Simulation summary

Calculations on intermetallic LiRh$_{2}$Zn$_{3}$ (space group #65) with DFT (r2SCAN) yield an atomic volume of 13.4 Å³/atom.

With r²SCAN+rVV10, we obtain for AgZnInTe$_{3}$ (silver zinc indium telluride) (space group #20) an atomic volume of 31.6 Å³/atom.

Calculations on silver(I) selenate (space group #70) with r²SCAN+rVV10 yield an atomic volume of 13.9 Å³/atom. As measured, Ag2SeO4 (Fddd) has a volume of 14.60 Å³/atom (diffraction).

With DFT (r2SCAN), we obtain for intermetallic MgZrPt$_{6}$ (space group #123) an atomic volume of 15.7 Å³/atom.

With HSE06+D3, we obtain for InSb$_{3}$Se$_{6}$ (space group #160) an atomic volume of 25.2 Å³/atom.

With DFT (r2SCAN), we obtain for NaBiTe$_{2}$ (sodium bismuth telluride) (space group #166) an atomic volume of 33.0 Å³/atom.

With r²SCANh, we obtain for Ag$_{3}$PTe$_{4}$ (space group #31) an atomic volume of 30.4 Å³/atom.

Calculations on NaInGeSe$_{4}$ (space group #82) with r²SCAN+rVV10 yield an atomic volume of 27.5 Å³/atom.

Calculations on Heusler Fe$_{2}$VGa with DFT (r2SCAN) yield an atomic volume of 12.2 Å³/atom.

Calculations on HfZn2Ge (space group P4/mmm) with DFT (r2SCAN) yield an atomic volume of 16.0 Å³/atom.

Calculations on Cu$_{3}$Hg$_{2}$In$_{3}$Te$_{8}$ (copper mercury indium telluride) (space group #81) with r²SCAN+rVV10 yield an atomic volume of 31.0 Å³/atom.

Calculations on intermetallic Fe$_{3}$Ni$_{4}$Al (space group #139) with DFT (r2SCAN) yield an atomic volume of 11.4 Å³/atom.

Calculations on Pb$_{7}$InZr$_{8}$O$_{24}$ (lead indium zirconium oxide) (space group #1) with B3LYP yield an atomic volume of 15.0 Å³/atom.

Calculations on AlGeSe (space group #166) with DFT (r2SCAN) yield an atomic volume of 25.0 Å³/atom.

With DFT (r2SCAN), we obtain for bismuth scandium oxide (space group #161) an atomic volume of 13.8 Å³/atom. Measurements on BiScO3 (C2) find a volume of 13.73 Å³/atom (diffraction).

Calculations on Bi$_{7}$CoAl$_{8}$(BO$_{3}$)$_{16}$ (space group #5) with DFT (r2SCAN) yield an atomic volume of 13.5 Å³/atom.

With DFT (r2SCAN), we obtain for CeIrSi$_{3}$ (cerium iridium silicide) (space group #107) an atomic volume of 17.6 Å³/atom.

With DFT (r2SCAN), we obtain for intermetallic Ho$_{2}$Cu$_{2}$Zn (space group #127) an atomic volume of 19.4 Å³/atom.

With DFT (r2SCAN), we obtain for eta-W$_{3}$Fe$_{3}$N an atomic volume of 12.3 Å³/atom.

Calculations on intermetallic Y$_{6}$Ag$_{5}$Tl (space group #65) with DFT (r2SCAN) yield an atomic volume of 24.4 Å³/atom.

With DFT (r2SCAN), we obtain for Ra$_{2}$ZrS$_{4}$ (radium zirconium sulfide) (space group #62) an atomic volume of 31.8 Å³/atom.

With DFT (r2SCAN), we obtain for CaMg$_{15}$Nb$_{32}$O$_{96}$ (calcium magnesium niobium oxide) (space group #5) an atomic volume of 11.4 Å³/atom.

Calculations on intermetallic ScZr$_{2}$Ga$_{2}$ (space group #127) with DFT (r2SCAN) yield an atomic volume of 20.0 Å³/atom.

With r²SCANh, we obtain for ordered BeGeAs$_{0.5}$P$_{1.5}$ (space group #5) an atomic volume of 17.9 Å³/atom.